Simulation summary

We ran PBE on cobalt boride (Co4B3) in C2/c (biaxial ε∥ = +1.5%, (100) plane) and found that its magnetic moment is 0.18 μB/atom.
When tetrataenite (FeNi) (external pressure of 15 GPa) is calculated with LDA, the magnetic moment is 1.37 μB/atom. As measured, Fe0.5Ni0.5 (alloy, Fm-3m) at ambient pressure has a saturation moment per atom of 1.65 μB (magnetisation).
When LuVIn in Fmm2 (+1.5% biaxial strain in the (010) plane, other dimensions held) is calculated with PBEsol, the magnetic moment is 0.00 μB/atom.
When Fe5Co2PtNi2 in P4mm is calculated with PBEsol, the magnetic moment is 1.84 μB/atom.
We ran PBE on MnCo3 in P4/mmm (-1% biaxial strain in the (001) plane) and found that its magnetic moment is 2.12 μB/atom. In experiments on unstrained Co0.75Mn0.25 (alloy, Fm-3m), the saturation moment per atom is 0.5 μB (magnetisation).
We ran HSE06 on indium iron fluoride (In2FeF4) in I4/mmm and found that its magnetic moment is 0.57 μB/atom.
We ran r2SCAN on BiCrO3 in P4mm (at 6 GPa) and found that its magnetic moment is 0.60 μB/atom. In experiments on BiCrO3 (C2/c) at ambient pressure, the saturation moment per atom is 0.01 μB (in a saturating field, approximate weak net moment of antiferromagnet, below 120 K).
We ran PBEsol on Pr2O3 in P-3m1 (-1% uniaxial strain along [0001]) and found that its magnetic moment is 0.80 μB/atom.